formula  symmetry  method  average volume per atom [Å^3/atom]  experiment
Ge7Se12F4  P-4, tetragonal  HSE06+D3  23.6  -
Al7GeV7BO28  P1, triclinic  DFT-HSE06  11.2  -
W8CoAl  Cmmm, orthorhombic  DFT-r2SCAN  15.3  -
MnCr6Hf4VO32  Cm, monoclinic  r2SCAN+rVV10  13.4  -
rock-salt TaC  Fm-3m  DFT-r2SCAN  11.1  volume = 11.04 Å³/atom (diffraction)
Sr8ZnIn14GeSe16S16  Pm, monoclinic  HSEsol  26.6  -
FeGaCrO4  P4_122, tetragonal  r2SCAN+U  10.4  -
Ca8Mg5Fe2Si16O48  C2  r2SCAN+U  11.1  -
Sc7In3S12  P-1, triclinic  DFT-PBEsol  21.0  -
MgZnSiO4  Pnma, orthorhombic  DFT-HSE06  10.5  -
RhZr7Sn15WO48  P1, triclinic  DFT-r2SCAN  12.3  -
K7AsS2  Imma, orthorhombic  HSE06+D3  32.3  -
Mg2GeO4  Fd-3m  DFT-HSE06  10.0  volume = 10.01 Å³/atom (diffraction)
Ca2HfZr2C3O2  I4/mmm, tetragonal  DFT-r2SCAN  13.3  -
Bi3GeVMoO12  P1, triclinic  DFT-r2SCAN  13.4  -
NaBa3SiS3  I-43m, cubic  DFT-r2SCAN  31.2  -
GdY2Sc2ZrO8(O2)2  Cm, monoclinic  PBE0  11.9  -
barium tetragermanate  P321, trigonal  DFT-r2SCAN  13.3  BaGe4O9 (P3): volume = 13.17 Å³/atom (diffraction)
wurtzite aluminum arsenide  -  DFT-HSE06  22.9  AlAs (F-43m): volume = 22.67 Å³/atom (diffraction)
ZrIrAl5  P4/mmm, tetragonal  DFT-r2SCAN  17.0  -
Mo2MnC2  Cmcm  DFT-r2SCAN  10.7  -
NaTbS2  R-3m, rhombohedral  DFT-r2SCAN  22.8  -
Zn19Hf3Zr16NbN40  Cm, monoclinic  DFT-r2SCAN  12.3  -
PtAlSi  P4/nmm, tetragonal  DFT-r2SCAN  16.3  -